DFT results

Q: What does GGA-PBEsol give for AlGa3PAs2Sb (P1)?
A: The theoretical min. direct gap is 0.621 eV.

Q: What does HSE give for Hg3Zn2Se2Te3 (Imm2) (on the lattice of Cd3Zn2Se2Te3)?
A: The theoretical min. direct gap is 0.363 eV.

Task: estimate the HSE result for Cd₂PbRb₂Se₄ (C2/m, monoclinic) (P = 6 GPa).
Answer: theoretical min. direct gap 2.566 eV and median ħω of optical transitions 5.462 eV

Q: What does r²SCAN give for ZnLuAlSe4 (I-4)?
A: The theoretical min. direct gap is 3.164 eV.

Q: What does optB86b-vdW give for CHN (I4mm) (at 4 GPa)?
A: The theoretical min. direct gap is 5.569 eV.

Task: estimate the HSE06+D3(BJ) result for H2MgF4 (C2/m).
Answer: theoretical min. direct gap 8.869 eV

Q: What does HSE06@PBE give for CsIO3 (R3m)?
A: The theoretical min. direct gap is 4.185 eV.
Experimentally, it has a band gap of 4.2 eV (powder).

Task: estimate the HSE06+D3 result for C₂H₃P (Cmc2₁, orthorhombic) (P = 4.5 GPa).
Answer: theoretical min. direct gap 3.754 eV

Q: What does HISS give for C₄H₆N₂S₂Ge (Pmmn, orthorhombic) (same cell size and shape as C₄H₆N₂S₂Sn)?
A: The theoretical min. direct gap is 5.053 eV.

Q: What does HSE give for Al₂GaIn₂N₅ (I4̄m2, tetragonal)?
A: The theoretical min. direct gap is 2.092 eV.

Q: What does GW (G₀W₀@r2SCAN) give for BiHgBaNa (F4̄3m, cubic) (ε_biax = +1.5% in the (111) plane, all other strains zero)?
A: The theoretical min. direct gap is 1.208 eV.

Q: What does DSH give for YbNaO₂ (R3̄m, rhombohedral) (remark: 4f levels left out)?
A: The theoretical min. direct gap is 7.393 eV.
Experiment gives it a band gap of 4.5 eV (optical absorption).

Q: What does r2SCANh give for CN₆O (Pnma, orthorhombic) (P = 1 GPa)?
A: The theoretical min. direct gap is 4.587 eV and the median ħω of optical transitions is 7.564 eV.

Task: estimate the DD-r2SCANH result for tetragonal SiS₂ (I4̄2d, tetragonal) (+2.4% shear deformation between [110] and [001]).
Answer: theoretical min. direct gap 5.066 eV

Q: What does HSE give for InCsSe₃ (Cc, monoclinic)?
A: The theoretical min. direct gap is 2.668 eV.

Task: estimate the HSE result for Ga₅InAl₂As₇Sb (Pm, monoclinic) (uniaxial [001] strain of -1%).
Answer: theoretical min. direct gap 0.488 eV